Computed values

Task: estimate the rVV10 result for Fe2Ni9Sn (P4/mmm).
Answer: volume 12.0 Å³/atom

Q: What does revTPSS give for Mo1 S8 Sr1 W5 (P1, no. 1)?
A: The density of states within about 0.4 eV of the Fermi level is 0.427 states/eV per atom.

Q: What does rVV10 give for C$_{18}$H$_{19}$F$_{2}$FeN$_{6}$O$_{3}$S$_{2}$ (Cc, no. 9) (remark: doubtful)?
A: The volume is 10.2 Å³/atom.

Task: estimate the r2SCAN+SOC result for Ba1 Sc1 Sr4 (Amm2, no. 38) (remark: doubtful: it includes the strain energy of another functional's geometry).
Answer: energy of formation 0.24 eV/atom

Q: What does hybrid DFT (HSE06) give for CdHg3S4 (R3m) (-1.2% uniaxial strain along [11-20])?
A: The calculated band gap is 0.68 eV.

Task: estimate the hybrid DFT (HSE06) result for Ag2 La1 Y3 (P4/mmm, no. 123) (uniaxial [110] strain of +1.2%).
Answer: calculated band gap 0.00 eV

Q: What does DFT (r2SCAN) give for Mo3 N1 P1 (Cmcm, no. 63)?
A: The energy of formation is -0.34 eV/atom.

Q: What does DFT-LDA give for Ag2CoAl3 (P4/mmm) (remark: doubtful: it includes the strain energy of another functional's geometry)?
A: The energy of formation is -0.26 eV/atom.

Q: What does rev-vdW-DF2 give for BSe (boron monoselenide) (R3m, no. 160)?
A: The shear modulus (Hill average) is 37.77 GPa, the Young's modulus (Hill average) is 90.72 GPa, the elastic constant C11 is 247.6 GPa, the elastic constant C12 is 38.92 GPa and the elastic constant C13 is 7.49 GPa.

Q: What does DFT (PBEsol) give for La2CoNiCu2Si4 (P4mm) (-1.5% biaxial strain in the (110) plane) (remark: doubtful)?
A: The density of states within about 0.2 eV of the Fermi level is 0.539 states/eV per atom.

Q: What does DFT (PBEsol) give for open-framework silicon (Si24) (uniaxial [001] strain of +0.8%)?
A: The hole mass (harmonic mean over directions) is 0.293 m_e, the energy relative to the unstrained cell is 0.521 meV/atom and the uniaxial stress, positive in tension is 0.979 GPa.
As measured, unstrained Si (phase not stated) has a hole mass of 0.16 m_e (smallest effective mass).

Q: What does r2SCAN+D3(BJ) give for C12H7NO3 (P-1)?
A: The volume is 9.7 Å³/atom.
When it is measured, the volume is 10.20 Å³/atom (293 K, diffraction).